Simulation summary

With DFT (PBEsol), we obtain for MgCd4ZnO6 in Pm, No. 6 a cell volume per atom of 17.8 A^3/atom.
With SevenNet-0 (machine-learned potential), we obtain for Ca3As2P in P-62m, No. 189 a cell volume per atom of 26.1 A^3/atom.
Calculations on FeB-type titanium monoboride with r2SCAN meta-GGA yield a cell volume per atom of 10.6 A^3/atom. Experimentally, it has a volume of 10.67 Å³/atom (diffraction).
Calculations on Ga5Al2P3Sb4 in R3m (-1.5% biaxial strain in the (0001) plane) with HSE12s+SOC yield a cell volume per atom of 24.5 A^3/atom.